DFT results

Formula, Space group, Case, Method, Remark, Result, lab value
orthorhombic vanadium titanium arsenide (VTiAs2), Pmc21, lattice parameters set to VCrAs2 values, PBEsol, -, density of states within about 0.2 eV of the Fermi level 0.673 states/eV per atom; shear modulus (Hill average) 110.6 GPa; Young's modulus (Hill average) 282.3 GPa; Poisson's ratio (Hill average) 0.276; longitudinal speed of sound in a polycrystal 6.998 km/s; transverse speed of sound in a polycrystal 3.893 km/s, -
Fe2MnPd, Fm-3m, -, PBEsol+SOC, -, "density of states within about 0.2 eV of the Fermi level 1.421 states/eV per atom; largest spin moment on one atom 2.636 μB; largest orbital moment on one atom, in size 0.055 μB", -
YbPd2Pt, P4/mmm, -0.8% biaxial strain in the (001) plane, r2SCAN, doubtful, volume 16.8 Å³ per atom, -
monoclinic titanium platinum telluride (TiPtTe4), P2/m, -, SOGGA, -, density of states within about 0.2 eV of the Fermi level 0.644 states/eV per atom, -
Ca2MgAsN, P4/mmm, -, HSE06, -, formation energy -1.04 eV per atom, -
trigonal B6P3AsSb2, P3m1, -, r2SCAN, -, formation energy -0.01 eV per atom, -
orthorhombic tantalum molybdenum oxide (Ta2MoO8), Cmm2, -, HSE06@PBE, -, computed smallest direct gap 3.234 eV, -
A15 Ti3Ir, -, uniaxially strained by -1% along [001], OFR2, -, density of states within about 0.2 eV of the Fermi level 1.335 states/eV per atom, -
orthorhombic intermetallic Nb3Cr2Mo3, Immm, -, PBEsol, without LO-TO splitting, highest zone-center phonon frequency 296 cm⁻¹, -
trigonal hafnium tantalum tin telluride (HfTaSnTe6), P3m1, uniaxially strained by +1.5% along [1-100], r²SCAN+D3(BJ), -, computed band gap 0.00 eV, -
hexagonal yttrium selenide (YSe), P63mc, -, BLYP, doubtful: it relaxed to a cell whose proportions differ from the given one's by over 8%, longitudinal speed of sound in a polycrystal 3.412 km/s; transverse speed of sound in a polycrystal 0.970 km/s; elastic Debye temperature 101.3 K, -
tetragonal Ca4Sb2S, I-42d, (001)-plane biaxial strain: +1%, SevenNet-0 (machine-learned potential), -, volume 29.3 Å³ per atom, -
monoclinic La2CuP2O, C2/m, (001)-plane biaxial strain: -0.5%, HSE06, -, computed smallest direct gap 0.462 eV, -
orthorhombic calcium lutetium copper sulfide (CaLuCuS3), Cmcm, -, HSE06, -, computed band gap 2.26 eV, -
tetragonal iron tungsten silicide (Fe5WSi4), P4/mmm, -, BLYP, -, volume 11.5 Å³ per atom, -
tetragonal XeF4, I4/m, 2 GPa, HSE06+D3, -, volume 15.0 Å³ per atom, -
tetragonal intermetallic Ba3NaMg4, P4/mmm, -, PBEsol, -, volume 36.5 Å³ per atom, -
orthorhombic RuCo2IrRh2Al6, Pmm2, -, PET-OMat-S (machine-learned potential), -, lowest optical phonon at the zone centre (negative if imaginary) 107.5 cm⁻¹, -
MgV2O6, P-31m, -, PBEsol+DMFT, -, largest lasting moment of a d shell in the paramagnet 0.013 μB; largest instantaneous moment of a d shell 1.445 μB, -
tetragonal CaCuOSe, P4/nmm, lattice parameters set to CaCuOTe values, PBEsol+D3(BJ), -, computed band gap 0.00 eV, -
hexagonal zinc lead titanium nitride (ZnPbTi4N2), P-6m2, (0001)-plane biaxial strain: -0.8%, LDA, -, volume 13.3 Å³ per atom, -
orthorhombic ordered Nb2MoSi1.5Ge0.5, Immm, -, HSE06, doubtful: it includes the strain energy of another functional's geometry, formation energy -0.58 eV per atom, -
rhombohedral ordered Mg0.5Zn0.5Se, R3m, -, sX-LDA, -, computed smallest direct gap 2.471 eV, -
monoclinic ordered Mg0.25Hg0.75Se, C2/m, -, HSE06, -, computed band gap 0.77 eV, -
1T-NbSe2, -, -, MACE-MPA-0 (machine-learned potential), doubtful: it includes the strain energy of another functional's geometry, formation energy -0.81 eV per atom, -
trigonal GeAs4STe6, P-3m1, "+1.5% equibiaxial strain in (0001), other strain components zero", r²SCAN0, -, computed smallest direct gap 1.097 eV, -
monoclinic titanium platinum ruthenium silicide (TiPtRu2Si4), Pm, lattice parameters set to TiPtNi2Si4 values, r2SCAN, -, density of states within about 0.2 eV of the Fermi level 0.556 states/eV per atom, -
monoclinic iridium germanide (IrGe), P21/c, -, PBEsol, -, volume 14.8 Å³ per atom, IrGe (Pnma): volume 15.37 Å³/atom (diffraction)
orthorhombic GaB3N3P, Amm2, -, HSE06, doubtful: it includes the strain energy of another functional's geometry, formation energy -0.37 eV per atom, -
trigonal ordered WS0.5SeTe0.5, P3m1, -, r²SCAN+D3(BJ), -, volume 21.0 Å³ per atom, -
monoclinic rubidium iridium oxide (RbIr3O6), C2/m, -, MS-B86bl, doubtful: it includes the strain energy of another functional's geometry, formation energy -0.61 eV per atom, -
trigonal Ba2SrZr2SnO9, P-3m1, -, G0W0+BSE, -, binding energy of the lowest direct exciton 0.795 eV; energy of the lowest bright exciton 5.251 eV; refractive index at 589 nm with excitons 2.073, -